First-principles data

Q: What does PBEsol give for ordered In0.5Al1.5BN3 in Cm?
A: The mean atomic volume is 11.7 Å3/atom.

Task: estimate the PBEsol result for TaSi2CGe2 in P3m1.
Answer: mean atomic volume 15.4 Å3/atom

Q: What does PBE+D3(BJ) give for Mg2AsCl in P3m1?
A: The mean atomic volume is 22.8 Å3/atom.

Q: What does LDA give for PdNi in R-3m (+2% isotropic strain within the (0001) plane)?
A: The mean atomic volume is 12.7 Å3/atom.

Q: What does PBEsol give for Ge2HfN4 in Pm?
A: The mean atomic volume is 13.6 Å3/atom.

In the lab, unstrained RbAuSe (Cmcm) shows a volume of 31.76 Å³/atom (diffraction).
Q: What does PET-OMat-S (machine-learned potential) give for RbAuSe in Cmcm (+2.4% isotropic strain within the (100) plane) (remark: doubtful: it relaxed to a cell whose proportions differ from the given one's by over 8%)?
A: The mean atomic volume is 37.5 Å3/atom.

Task: estimate the PBEsol result for ordered YGa0.5Al1.5N3 in Cm.
Answer: mean atomic volume 12.7 Å3/atom

Q: What does CHGNet 0.3.0 (machine-learned potential) give for Al12As9SbP2 in Pm?
A: The mean atomic volume is 23.4 Å3/atom.

Q: What does rev-vdW-DF2 give for ordered W0.5Mo0.5O2 in Cm (at 2 gigapascals)?
A: The mean atomic volume is 11.0 Å3/atom.

Q: What does PBEsol give for SrFeCO2 in P4/mmm (under uniaxial strain of -3% in the [001] direction)?
A: The mean atomic volume is 11.3 Å3/atom.

Q: What does PBE give for CuAu-ordered Ga2AsSb in P-4m2 (+3% uniaxial strain along [001])?
A: The mean atomic volume is 27.1 Å3/atom.

In the lab, Cu2NiSn (Fm-3m) shows a volume of 13.26 Å³/atom (diffraction).
Task: estimate the TPSS result for Heusler Cu2NiSn.
Answer: mean atomic volume 13.5 Å3/atom